DFT results

With HSE06@PBE, we obtain for 14H-silicon carbide ((0001) biaxial strain, ε = -1.2%) a theoretical smallest direct gap of 3.979 eV. In experiments on unstrained SiC (3C, F-43m), the smallest direct gap is 5.8 eV (X5v-X1c critical point transition, assigned with band calculation, reflectivity).
With PBE, we obtain for B2S2Te (I41md) (remark: doubtful) a hole mass (harmonic mean over directions) of 0.921 m_e.
Calculations on LiIn (Fd-3m) with PBE+D3(BJ) yield a theoretical band gap of 0.00 eV.
With r2SCAN, we obtain for Ta4NbVN6 (P-6) (at 7.5 GPa) a density of states within about 0.4 eV of the Fermi level of 0.158 states/eV per atom.
Calculations on ordered TaReSe0.5Te3.5 (P3m1) with PBEsol yield a density of states within about 0.4 eV of the Fermi level of 0.724 states/eV per atom.
With PET-MAD-S 1.6 (machine-learned potential), we obtain for tetragonal molybdenum monoboride (+2% uniaxial deformation along [100]) a volume of 10.4 Å³/atom. When unstrained MoB (I41/amd) is measured, the volume is 10.23 Å³/atom (diffraction).
Calculations on ZnGePAs (I2_12_12_1) (-2% uniaxial deformation along [010]) with PBE yield a lattice constant a of 5.631 Å, a lattice constant b of 5.530 Å, a lattice constant c of 11.19 Å, a density of 4.648 g/cm³, a mean distance to the nearest neighbour of 2.399 Å and a shortest distance from Ge to its first shell of neighbours of 2.379 Å.
Calculations on dimanganese phosphide (P-62m) (nonmagnetic calculation) with revTPSS yield an energy relative to the ferromagnetic start of 203.3 meV per Mn atom.